First-principles data

PBEsol run on InGaAlP3 [Imm2] (remark: doubtful) finished: mean electron mass = 0.17 electron masses
PBE run on trigonal MnReSb₂Yb [P3m1, trigonal] (remark: 4f moments left out) finished: density of states within about 0.2 eV of the Fermi level = 0.496 states/eV per atom, spin polarisation near the Fermi level = 49.13 %, largest spin moment on one atom = 2.592 μB
PBE run on B2 AlNi finished: density = 5.882 g/cm³, mean distance to the nearest neighbour = 2.504 Å, lattice constant a = 2.892 Å, mean distance from the Al site to its 8 nearest neighbours = 2.504 Å [experimental value: density = 5.9 g/cm³ (B2), a = 2.887 Å (298 K)]
PET-OMat-S (machine-learned potential) run on trigonal AsGa₃PSb [P3m1, trigonal] finished: energy of formation = -0.24 eV per atom
r2SCAN run on perovskite F₃MnRb [Pm3̄m, cubic] (remark: doubtful: it includes the strain energy of another functional's geometry) finished: energy of formation = -3.03 eV per atom
PBEsol run on NiV2O6 [P-1], +1% uniaxial strain along [001] finished: lattice constant a = 4.730 Å, lattice constant b = 7.041 Å, lattice constant c = 8.774 Å, density = 4.493 g/cm³, mean distance to the nearest neighbour = 1.727 Å, shortest distance from V to its first shell of neighbours = 1.626 Å [experimental value: NiV2O6 (P-1): a = 4.789, b = 7.162, c = 8.816 Å (powder, X-ray diffraction, on the paper's own axes)]
PBEsol run on BaSrZr2O6 [Imm2] finished: calculated band gap = 3.49 eV
LDA run on orthorhombic Al₂Ni₃Pt₃ [Pmmm, orthorhombic], biaxial ε_∥ = +2.4%, (001) plane finished: net moment = 0.14 μB per atom
PBEsol run on Y2ScBN4 [Cm] (remark: without LO-TO splitting) finished: top optical phonon = 1607 cm⁻¹
PBE run on orthorhombic MoSi₈Ti₂Zr [C222, orthorhombic], uniaxial strain ∥ [001]: -1.2% finished: volume = 14.5 Å³ per atom
PW91 run on trigonal GeMgN₂ [P3m1, trigonal], uniaxial strain ∥ [0001]: +0.8% finished: volume = 12.7 Å³ per atom
PBE run on SnSi2O6 [C2] finished: volume = 14.4 Å³ per atom
PBE+D2 run on Al2AsSb [P3m1], -3% biaxial strain in the (0001) plane finished: calculated band gap = 0.46 eV
RPBE+D3 run on InAl5N3As3 [P3m1] finished: density of states within about 0.4 eV of the Fermi level = 0.185 states/eV per atom
HSE06@PBE run on monoclinic HgMg₇Te₈ [Pm, monoclinic] finished: calculated smallest direct gap = 2.128 eV
r2SCAN run on monoclinic Mg₂STe [Cm, monoclinic] finished: volume = 27.6 Å³ per atom
PBE run on HfNiB4 [Pbam] finished: lattice constant a = 5.768 Å, lattice constant b = 11.19 Å, lattice constant c = 3.268 Å
rev-vdW-DF2 run on hexagonal ReSe₄W [P6̄m2, hexagonal] finished: volume = 20.4 Å³ per atom
PBE run on TiSiC2 [R3m] finished: hole mass (harmonic mean over directions) = 1.425 m_e
PBE run on Y2ScGaN4 [I4/mmm] finished: calculated band gap = 0.00 eV
PBE run on monoclinic GeSi₃Ti₄ [P2/m, monoclinic], biaxial ε_∥ = -0.5%, (001) plane finished: lattice constant a = 4.352 Å, lattice constant b = 3.634 Å, lattice constant c = 7.624 Å, density = 4.811 g/cm³, mean distance to the nearest neighbour = 2.620 Å, shortest distance from Ge to its first shell of neighbours = 2.672 Å
PBEsol run on orthorhombic Al₅Rh [Amm2, orthorhombic], uniaxial strain ∥ [010]: +3% finished: longest distance from Al to its first shell of neighbours = 3.052 Å, mean transverse strain = -0.657 %
RPBE run on orthorhombic CdO₂Zn [Pmc2₁, orthorhombic], uniaxial strain ∥ [001]: +3%, transverse dimensions constant (remark: doubtful: the gap is so narrow that the bands may be crossed or inverted) finished: calculated smallest direct gap = 0.132 eV
PBEsol run on monoclinic Ag₂HgO₄Si [Pc, monoclinic] finished: volume = 14.0 Å³ per atom